Computed values

RbBiO$_2$ [C2/c] | r2SCAN | elastic constant C$_{44}$: 13.9 GPa | elastic constant C$_{55}$: 32.6 GPa | elastic constant C$_{66}$: 10.7 GPa | elastic constant C$_{15}$: -3.7 GPa | elastic constant C$_{25}$: 2.2 GPa | elastic constant C$_{35}$: -7.6 GPa
SrCuScTe$_2$S [Cmcm] | HSE06 | calculated direct band gap: 1.51 eV | calculated band gap including spin-orbit coupling: 0.91 eV | calculated lowest direct energy gap with spin–orbit effects: 1.36 eV
Ba$_6$Rh$_5$O$_{15}$ [R32] | r2SCAN | number of 5p electrons per barium atom in filled states: 5.9 | barycentre of the filled part of the Ba 5p band referenced to the valence band edge E$_v$: -11.91 eV | number of 4d electrons per rhodium atom in filled states: 7.1 | barycentre of the filled part of the Rh 4d band referenced to the valence band edge E$_v$: -3.33 eV | number of 2p electrons per oxygen atom in filled states: 5.0 | barycentre of the filled part of the O 2p band referenced to the valence band edge E$_v$: -3.52 eV
Mg$_4$Cu$_2$In$_3$ [C2/m] | r2SCAN | E$_{form}$: -0.08 eV per atom
K3Sn5Cl3F10 [Cmcm] | r2SCAN+rVV10 | distance to the convex hull: 0.0 meV per atom | cohesive energy: 3.99 eV per atom | theoretical density: 4.07 g/cm³ | heat of formation with spin-orbit effects included: -2.418 eV per atom
Zr$_3$Pd$_4$Bi$_4$ [Pm] | r2SCAN | average Bader volume of Zr: 15.9 Å^3 | average Bader volume of Pd: 21.2 Å^3 | average Bader volume of Bi: 29.3 Å^3
UCo$_5$ [R$\bar{3}$m] | r2SCAN | atomic volume: 13.1 Å³ per atom; vs experiment: volume = 13.32 Å³/atom (diffraction)
Tl$_2$Mn(H$_2$P$_2$O$_7$)$_2$·2H$_2$O [P$\bar{1}$] | r2SCAN+U | m$_h$* (15° from c): 38 m_0
Pt$_{12}$Zn$_3$Ga [P4/mmm] | r2SCAN | abs. cross section per particle volume (small sphere in water, 400–700 nm): 12 μm²/μm³ | abs. cross section per particle volume (small sphere in water, 700–1350 nm): 4.5 μm²/μm³
MnCuZnGa [Pmmm] | r2SCAN | NN Cu–Zn separation: 2.63 Å | NN Mn–Ga separation: 2.63 Å
BaFeGe$_2$ [C2/m] | r2SCAN | number of 5p electrons per barium atom in filled states: 6.0 | centroid of the occupied Ba 5p PDOS (E$_F$ = 0): -13.19 eV | number of 3d electrons per iron atom in filled states: 6.6 | centroid of the occupied Fe 3d PDOS (E$_F$ = 0): -2.99 eV | number of 4s electrons per germanium atom in filled states: 1.6 | centroid of the occupied Ge 4s PDOS (E$_F$ = 0): -8.28 eV
La3Pt7Cu2 [R-3m] | r2SCAN | reflectance at 450 nm: 54 % | reflectance at 550 nm: 57 % | reflectance at 633 nm: 57 % | reflectance at 650 nm: 58 %